Calculated properties

PET-OMat-S (machine-learned potential) gives TaNbP2 [#25] (under uniaxial strain of -1% in the [100] direction) a mean atomic volume of 16.0 A^3/atom.
DFT-PBE gives Ca2Si2Se3Te3 [Cm] (remark: doubtful: it includes the strain energy of another functional's geometry) a formation enthalpy of -0.61 eV atom⁻¹.
DFT-PBEsol predicts that MgZnSe2 [#156] (under uniaxial strain of +2.25% in the [0001] direction) has a mean atomic volume of 24.5 A^3/atom.
PET-MAD-S 1.6 (machine-learned potential) predicts that delta′-NbN [#194] (initially P63/mmc) has a formation enthalpy of -1.34 eV atom⁻¹. When NbN (ε, hexagonal, P63/mmc) is measured, the formation enthalpy is -236.6 kJ/mol.
DFT-PBE gives Mg14AlCd [#187] a D_calc of 2.248 g cm⁻³, a mean nearest-neighbour (NN) spacing of 3.118 angstrom, a cell length a of 6.337 angstrom, a lattice constant c of 10.19 angstrom and an average distance from the Cd site to its 12 nearest neighbors of 3.159 angstrom.
SevenNet-0 (machine-learned potential) predicts that ZrAlMo4N6 [P-3m1] has a formation enthalpy of -0.65 eV atom⁻¹.
DFT (LDA) predicts that CuScF2Cl2 [#99] has a formation enthalpy of -2.39 eV atom⁻¹.
DFT-PBEsol gives Na3LiS4 [#164] (biaxially strained by -1.2% in the (0001) plane) an elastic strain energy of 1.654 meV/atom and a mean in-plane stress (negative in compression) of -1.040 GPa.
DFT-PBE gives Sr2HfRuO6 [#12] a cell length a of 9.866 angstrom, a b lattice parameter of 5.698 angstrom, a lattice constant c of 5.736 angstrom, a D_calc of 6.959 g cm⁻³, a mean nearest-neighbour (NN) spacing of 2.124 angstrom and a β (conventional cell) of 125.4 °.
WC gives L12 Fe3Ga (under uniaxial strain of -1.5% in the [001] direction) a D(E) averaged from about 0.2 eV below to about 0.2 eV above E_F of 0.547 states/eV per atom, a mean magnitude of the group velocity on the Fermi surface of 2.644 10⁵ m/s, a DOS spin polarization near E_F of -2.49 % and a maximum atom-resolved spin moment of 2.335 μB. When unstrained Fe3Ga (Fm-3m) is measured, the ordered moment is 2.5 μB (for Fe).
DFT (LDA) predicts that MnGeN2 [#156] (biaxially strained by +2% in the (0001) plane) (remark: not the ground state) has a D(E) averaged from about 0.2 eV below to about 0.2 eV above E_F of 0.573 states/eV per atom, a mean magnitude of the group velocity on the Fermi surface of 2.301 10⁵ m/s, a DOS spin polarization near E_F of -35.13 % and a maximum atom-resolved spin moment of 2.204 μB. When unstrained MnGeN2 (phase not stated) is measured, the ordered moment is 4.8 μB (for Mn, 4.2 K).
DFT (LDA) predicts that GaZnInO4 [#160] has a mean atomic volume of 11.4 A^3/atom.